DFT results

SevenNet-0 (machine-learned potential) predicts that MnTe [P63/mmc, #194] (+1.2% (0001) biaxial strain) has a volume of 24.1 Å³ per atom. Measurements on unstrained MnTe (Fm-3m) find a volume of 26.73 Å³/atom (diffraction). HSE06@PBE predicts that Ge2S5Sb2 [Cm, #8] has a calculated band gap of 0.45 eV. PBEsol predicts that AlAsGaSb [R3m, #160] has a hole mass (harmonic mean over directions) of 0.114 m_e. r²SCAN predicts that Ru2TaTi [P4/mmm, #123] (shear strain of +1.5% between the [110] and [001] directions) has a mean distance to the nearest neighbour of 2.686 Å, a shortest distance from Ru to its first shell of neighbours of 2.686 Å and a longest distance from Ru to its first shell of neighbours of 2.713 Å. PBE gives a sheet of WMoS4 (+2% uniaxial strain in its plane, at right angles to a shortest lattice vector) an electron affinity of 4.13 eV. GFN1-xTB (tight binding) predicts that BN [P-6m2, #187] has a volume of 9.3 Å³ per atom. Experiment gives BN (F-43m) a volume of 5.91 Å³/atom (diffraction). EAM (force field) predicts that CuAl7 [C2/m] (-3.6% biaxial strain in the (001) plane) has a volume of 14.5 Å³ per atom. PBE+D3(BJ) gives HfS4W [R3m, #160] a formation energy of -1.14 eV per atom. vdW-DF2 predicts that Hg2SSe [P4/mmm, #123] has a density of states within about 0.2 eV of the Fermi level of 0.398 states/eV per atom and a mean Fermi velocity of 5.197 10⁵ m/s. rev-vdW-DF2 predicts that MoSeS [P-3m1] (-1% uniaxial strain along [11-20]) has a volume of 19.0 Å³ per atom. PBE0@PBE predicts that HfSSe [P3m1, #156] ((0001) plane strained biaxially by +1%, remaining dimensions unchanged) has a calculated band gap of 2.17 eV. r²SCAN predicts that a nanosheet of SSeSn has a formation energy of -0.45 eV per atom.